When NiAuCo3In (P-6m2) is calculated with LAK, the magnetic moment per atom is 0.99 Bohr magnetons per atom. We ran BEEF-vdW on Ta2RhAuCo2Cd2 (P-4m2) (+3% biaxial strain in the (110) plane) and found that its magnetic moment per atom is 0.12 Bohr magnetons per atom. When Ru2Ir9Co (P4/mmm) (-2.4% biaxial strain in the (001) plane) is calculated with DFT (r2SCAN) (remark: doubtful), the magnetic moment per atom is 0.18 Bohr magnetons per atom. When tetragonal AgMnZnAsTe4 (#82) (constrained to the AgLiMnAsTe4 lattice) is calculated with DFT (r2SCAN), the magnetic moment per atom is 0.62 Bohr magnetons per atom. When rhombohedral KReBr6 (#148) (-2% (0001) biaxial strain) is calculated with DFT (r2SCAN), the magnetic moment per atom is 0.25 Bohr magnetons per atom. When CsCl-type CoSi (Pm-3m) (+1% uniaxial strain along [111]) is calculated with DFT (PBEsol), the magnetic moment per atom is 0.24 Bohr magnetons per atom. We ran DFT (PBEsol) on rhombohedral MnHgTe2 (#166) (all spins aligned parallel) and found that its magnetic moment per atom is 0.77 Bohr magnetons per atom. When SbNiF6 (R-3) (at 1.5 GPa) is calculated with hybrid DFT (HSE06), the magnetic moment per atom is 0.13 Bohr magnetons per atom. We ran BEEF-vdW on triclinic Fe4Co6Pd5Pt (#2) and found that its magnetic moment per atom is 1.47 Bohr magnetons per atom. We ran DFT (r2SCAN) on trigonal Ir2CoPtSi2 (#156) and found that its magnetic moment per atom is 0.22 Bohr magnetons per atom. We ran optB88-vdW on orthorhombic manganese monoboride (MnB) (#63) and found that its magnetic moment per atom is 0.81 Bohr magnetons per atom. When it is measured, the saturation moment per atom is 0.77 μB (10 K, vibrating-sample magnetometry). When cubic NbV4Co (#216) is calculated with hybrid DFT (HSE06), the magnetic moment per atom is 0.49 Bohr magnetons per atom. We ran hybrid DFT (HSE06) on trigonal Rb2CuCrCl6 (#164) (all spins aligned parallel) and found that its magnetic moment per atom is 0.30 Bohr magnetons per atom. When hexagonal triuranium octoxide (initial symmetry P-62m) is calculated with HSE12s, the magnetic moment per atom is 0.18 Bohr magnetons per atom. When rhombohedral BaVF6 (#148) is calculated with DFT-LDA, the magnetic moment per atom is 0.12 Bohr magnetons per atom. We ran hybrid DFT (HSE06) on tetragonal UIr2Si2 (#129) (remark: not the ground state) and found that its magnetic moment per atom is 0.46 Bohr magnetons per atom.